First-principles data

Crystal, Symmetry, Case, Functional, Remark, Result, expt.
CsLaS₂, "R3̄m, no. 166", -, LDA (VWN), -, calculated smallest direct gap 2.423 eV, -
SnSe₂, "I4̄2d, no. 122", -, AM05, -, lowest optical phonon at the zone centre (negative if imaginary) 33.58 cm⁻¹, -
Lu₂NbPO₈, "P4̄2m, no. 111", -, mBEEF, doubtful, hole mass (harmonic mean over directions) 2.549 m_e, -
Pd₂AuZn₃, "P4/mmm, no. 123", +1% (001) biaxial strain, optB86b-vdW, -, "density of states within about 0.2 eV of the Fermi level 0.315 states/eV per atom; energy relative to the unstrained cell 0.442 meV/atom; mean in-plane stress, positive in tension 0.668 GPa", -
SrNbNO₂, "P4mm, no. 99", -, GGA-PBEsol, doubtful, static permittivity 35.1, -
InGa3Ge4O14, R-3m, -, MACE-MPA-0 (machine-learned potential), -, volume 10.2 Å³ per atom, -
Zr₃Ag₃Cu₂, "P6̄2m, no. 189", -, EAM (force field), doubtful: it relaxed to a cell whose proportions differ from the given one's by over 8%, bulk modulus 122 GPa, -
CdNbCu4, F-43m, -, r²SCAN, -, density 9.253 g/cm³; mean distance to the nearest neighbour 2.579 Å; lattice constant a 6.909 Å; mean distance from the Cd site to its 16 nearest neighbours 2.897 Å, -
MnFe₂Pd, "I4/mmm, no. 139", -, r²SCAN, not the ground state, lowest optical phonon at the zone centre (negative if imaginary) 144.7 cm⁻¹, -
InGe₂Te₃, "P3̄m1, no. 164", -, GGA-PBEsol, -, bulk modulus 54 GPa, -
ordered Ca₃Mg₀.₅Cd₁.₅Al, "I4mm, no. 107", -, r²SCAN, -, volume 27.5 Å³ per atom, -
NbWIr₆, "P6̄m2, no. 187", -, PET-OMat-S (machine-learned potential), without LO-TO splitting, top optical phonon 215 cm⁻¹, -
ordered FeAl₀.₇₅Ga₀.₂₅Ge, "I4mm, no. 107", -, HSE06, -, bulk modulus 150 GPa, -
Ta₃Au, "Cmmm, no. 65", -, LDA, -, volume 17.0 Å³ per atom, Ta3Au (Pm-3n): volume 17.78 Å³/atom (diffraction)
CdZn₂S₂Se, "C222, no. 21", +1.5% (001) biaxial strain, PET-MAD-S 1.6 (machine-learned potential), without LO-TO splitting, top optical phonon 312 cm⁻¹, -
RbLaSnBr6, P312, -, TASK, -, calculated band gap 3.97 eV, -
AlSe, "R3̄m, no. 166", -, HSE06+D3, -, lowest optical phonon at the zone centre (negative if imaginary) 64.70 cm⁻¹, -
ottemannite Sn₂S₃, -, -1.5% (001) biaxial strain, DD-RSH-CAM+SOC, -, calculated smallest direct gap 1.485 eV, -
Hf₂InN, "P6₃/mmc, no. 194", +1% (112̄0) biaxial strain, r²SCAN, without LO-TO splitting, top optical phonon 526 cm⁻¹, -
NbCu₂, "P6/mmm, no. 191", -, AM05+SOC, -, volume 13.3 Å³ per atom, -
Sr₂GaO₃H, "I4mm, no. 107", -, HSE06, -, calculated band gap 4.47 eV, -
ZnF₂, "R3̄m, no. 166", -, TM, -, calculated band gap 3.78 eV, ZnF2 (P42/mnm): band gap 7.0 eV
Nb₂Ni₃Co, "R3̄m, no. 166", -, HSE06, -, calculated band gap 0.00 eV, -
Y₃InN, "Pm3̄m, no. 221", -, GGA-PBEsol, -, density of states within about 0.2 eV of the Fermi level 0.379 states/eV per atom; shear modulus (Hill average) 70.08 GPa; Young's modulus (Hill average) 168.5 GPa; elastic constant C11 193.6 GPa; elastic constant C12 44.71 GPa; elastic constant C44 67.30 GPa, -